DFT results

## cubic ruthenium diselenide, at 3 GPa
HSE06@PBE results
calculated bandgap: 0.95 eV
observed: RuSe2 (Pa-3) at ambient pressure: band gap 0.76 eV (single crystal, optical absorption)

## InAlN$_{2}$ (space group P3m1)
PBE0@PBE results
calculated bandgap: 2.71 eV
observed: Al0.5In0.5N (alloy, wurtzite, P63mc): optical gap 2.56 eV (film, sputtered on sapphire, degenerate n-type 10^20-10^21 cm-3, Burstein-Moss shifted)